NaMgAs in P4/nmm, No. 129, -0.75% [001] uniaxial strain / DFT (PBE) / lattice constant a: 4.427 Å / lattice parameter c: 7.121 Å / ρ_calc: 2.908 g/cm³ / average nearest-neighbor distance ⟨dNN⟩: 2.790 Å / shortest center-to-vertex distance in the Na coordination polyhedron: 2.968 Å / longest Na bond length in the first coordination shell: 3.668 Å; vs experiment: unstrained NaMgAs (P4/nmm): a = 4.417, c = 7.13 Å (diffraction)